Computed values

According to DFT (LDA), V2MoN3 (space group R32, no. 155) has a calculated band gap of 0.00 eV. According to HISS, RhPb2 (space group I4/mcm) (on the lattice of RhSn2) has a calculated band gap of 0.00 eV. In experiments on unstrained RhPb2 (C16, I4/mcm), the band gap is 0 eV (a metal, no gap). At the GW (G0W0@r²SCAN) level, gallium orthotantalate (space group C2/m, no. 12) shows a calculated band gap of 6.24 eV. When GaTaO4 (P2/c) is measured, the band gap is 4.61 eV (powder, diffuse reflectance). According to hybrid DFT (HSE06), PdNiSn (space group P4/nmm, no. 129) has a calculated band gap of 0.00 eV. At the hybrid DFT (HSE06) level, TiHfAu (space group P4/nmm) shows a calculated band gap of 0.00 eV. At the r²SCAN+SOC level, Co2HfSi2 (space group I4/mmm, no. 139) ((100) biaxial strain, ε = +1.5%) shows a calculated band gap of 0.00 eV. According to PBEsol+DMFT, Ca3VN3 (space group Cmcm, no. 63) has a calculated band gap of 0.72 eV. According to TPSS, Ti4O2PSe (space group P-6m2, no. 187) (in the Ti4C2PSe lattice) has a calculated band gap of 0.00 eV. At the HSE03+SOC level, TiAgZnAl (space group F-43m, no. 216) shows a calculated band gap of 0.00 eV. At the AM05 level, Mg3Hf3Cu3ZnIn2 (space group Imm2, no. 44) shows a calculated band gap of 0.00 eV. According to rev-vdW-DF2, TiIr2Ga (space group Fm-3m, no. 225) has a calculated band gap of 0.00 eV. According to DFT (r2SCAN), Au3SnBi2 (space group Fmmm, no. 69) has a calculated band gap of 0.00 eV. According to hybrid DFT (HSE06), Al2NP (space group P3m1) (+0.5% biaxial strain in the (0001) plane) has a calculated band gap of 0.71 eV. According to DFT (PBEsol), Cu5AuAs2 (space group I4/mmm, no. 139) has a calculated band gap of 0.73 eV. At the DFT (PBEsol) level, Ir2RhZn (space group Pmm2) shows a calculated band gap of 0.00 eV. At the hybrid DFT (HSE06) level, Al3B2As5 (space group R3m, no. 160) (in the Ga3B2As5 lattice) shows a calculated band gap of 1.26 eV.